Formula & Space group & System & Theory & Remark & Result & experimental value \\
\hline
CaRhAl4Si2 & P4/mmm & on the lattice of SrRhAl4Si2 & r²SCAN & - & room-temperature resistivity 29 μΩ-cm & - \\
hexagonal Ni$_{2}$AgSn & #194 & - & GGA-PBEsol & - & bulk modulus B$_{0}$ 142 GPa & - \\
tetragonal RhCo$_{3}$Zn$_{4}$ & #123 & - & HSE & doubtful: the cell isn't fully relaxed & magnetization M 0.6 μB/atom & - \\
monoclinic KTl$_{2}$InBr$_{4}$ & #10 & ε$_{biax}$ = -1.6% in the (100) plane & GGA-PBEsol & - & elastic strain energy 0.912 meV/atom; direction-averaged in-plane stress σ$_{ip}$ (positive for tension) -0.262 GPa & - \\
tetragonal MnGaSn & #107 & - & DFT-LDA & - & DOS within ~0.4 eV of E$_{F}$ 0.768 states/eV per atom; largest on-site spin moment 2.936 Bohr magnetons & - \\
SrYZn & P4/nmm & - & GGA-PBEsol & doubtful & phonon-limited in-plane resistivity ρ$_{ab}$ at room temperature 121.6 μΩ-cm; ρ$_{ph}$(300 K) along c 469.0 μΩ-cm; electron-phonon coupling constant λ 0.862; conduction-electron mean free path at room temperature 2.144 nm & - \\
orthorhombic Pd$_{5}$Al$_{3}$ & #65 & - & r²SCAN & - & enthalpy of formation -0.8 eV atom⁻¹ & - \\
B5N4Sb & Imm2 & on the lattice of B5N4As & GGA-PBEsol & without LO-TO splitting & maximum zone-center phonon frequency (no LO-TO splitting) 1145 cm-1 & - \\
orthorhombic TaO$_{2}$F & #74 & - & GGA-PBEsol & - & total (electronic + ionic) dielectric constant 54 & TaO2F (alloy, Pm-3m): static permittivity 60 (film, impedance analyser) \\
trigonal MgYAu$_{2}$Hg$_{2}$ & #164 & lattice parameters set to MgYAu$_{2}$Zn$_{2}$ values & r²SCAN & without LO-TO splitting & maximum zone-center phonon frequency (no LO-TO splitting) 242 cm-1 & - \\
orthorhombic In$_{3}$BAs$_{3}$Sb & #25 & - & r²SCAN & - & enthalpy of formation -0.1 eV atom⁻¹ & - \\
tetragonal GdIr$_{2}$Ga$_{2}$ & #139 & - & GGA-PBEsol & - & DOS within ~0.2 eV of E$_{F}$ 0.529 states/eV per atom; DOS spin polarization near E$_{F}$ -13.09 %; Hill shear modulus 54.07 GPa; E$_{Hill}$ 144.5 GPa; c$_{11}$ 202.0 GPa; c$_{12}$ 116.2 GPa & - \\
AuNi3 & Pm-3m & on the lattice of AuCu3 & GGA-PBEsol & - & magnetization M 0.4 μB/atom & unstrained Ni0.75Au0.25 (alloy, Fm-3m): saturation moment per atom 0.32 μB (quenched solid solution, from saturation magnetisation extrapolated to 0 K) \\
Na2CdO2 & I4/mmm & - & GGA-PBEsol & - & bulk modulus B$_{0}$ 47 GPa & - \\
trigonal Ba$_{2}$CaSe$_{3}$ & #164 & lattice parameters set to Ba$_{2}$CaS$_{3}$ values & DD-RSH-CAM & - & calculated minimum direct band gap 3.362 eV & - \\
tetragonal ZrTi$_{5}$Zn$_{2}$In$_{4}$ & #107 & - & GGA-PBEsol & - & enthalpy of formation -0.2 eV atom⁻¹ & - \\
Ta3TiV2N6 & P-6 & - & SCAN+rVV10 & - & enthalpy of formation -1.4 eV atom⁻¹ & - \\
trigonal Ga$_{2}$Al$_{2}$AsSb$_{3}$ & #156 & ε$_{biax}$ = +1% in the (11$\bar{2}$0) plane & PET-MAD-S 1.6 (machine-learned potential) & - & elastic strain energy 1.941 meV/atom; direction-averaged in-plane stress σ$_{ip}$ (positive for tension) 1.104 GPa & - \\
monoclinic TlLiMg$_{3}$O$_{4}$ & #8 & - & HSE & - & calculated bandgap energy 3.9 eV & - \\
tetragonal BaPtSn$_{2}$Si & #107 & - & MS1 & - & calculated bandgap energy 0.0 eV & - \\
orthorhombic EuScZn$_{4}$ & #47 & - & PBEsol+SOC & - & DOS within ~0.2 eV of E$_{F}$ 1.022 states/eV per atom; largest on-site spin moment 6.474 Bohr magnetons; maximum magnitude of the site-projected orbital moment 0.402 Bohr magnetons & - \\
tetragonal TaNbPd & #129 & - & DFT-LDA & - & enthalpy of formation -0.3 eV atom⁻¹ & - \\
trigonal Sc$_{3}$As$_{2}$Bi & #164 & - & HSE & - & DOS within ~0.2 eV of E$_{F}$ 0.195 states/eV per atom & - \\
rhombohedral Ir$_{2}$TiAl$_{4}$ & #166 & - & PET-OMAD-S (machine-learned potential) & - & bulk modulus B$_{0}$ 162 GPa & - \\
BaCu2 & P6/mmm & - & GGA-PBEsol & - & calculated bandgap energy 0.0 eV & - \\
tetragonal YTaAs & #139 & ε$_{biax}$ = +1.5% in the (001) plane & HSEsol & doubtful: the k-mesh, or the interpolation on it, may be too coarse & DOS within ~0.2 eV of E$_{F}$ 0.501 states/eV per atom & - \\
hexagonal Zr$_{6}$AgP$_{2}$ & #189 & - & MS2 & doubtful: it includes the strain energy of another functional's geometry & enthalpy of formation -0.7 eV atom⁻¹ & - \\
BaYSe2F & P4/mmm & -1% biaxial strain in the (001) plane & GW (G0W0 from r2SCAN) & - & calculated bandgap energy 3.0 eV & - \\
Zn3AsBr2Cl & Pm & - & PET-OMAD-S (machine-learned potential) & - & Hill shear modulus 12.36 GPa; E$_{Hill}$ 31.30 GPa; maximum phonon frequency at Γ (simulation cell) 301.8 cm-1; mixing enthalpy with respect to Pm Zn$_{3}$AsCl$_{3}$ and Pm Zn$_{3}$AsBr$_{3}$ -4.438 meV/atom; polycrystalline Poisson's ratio ν (Hill average) 0.267; isotropic aggregate V$_{P}$ 3.066 km/s & - \\
tetragonal LaPdGa$_{2}$Al$_{4}$ & #123 & - & PET-MAD-S 1.6 (machine-learned potential) & - & enthalpy of formation -0.7 eV atom⁻¹ & - \\
Li2AlGaI8 & C2 & - & r2SCAN+D3(BJ) & doubtful: it includes the strain energy of another functional's geometry & mixing enthalpy with respect to I$\bar{4}$ LiGaI$_{4}$ and I$\bar{4}$ LiAlI$_{4}$ 0.056 meV/atom & - \\
NiAs-type ScTe & #194 & +2% strain along the [1$\bar{1}$00] axis, no transverse cell relaxation & PET-MAD-S 1.6 (machine-learned potential) & - & lowest optical phonon frequency at Γ (imaginary shown as negative) 115.2 cm-1 & - \\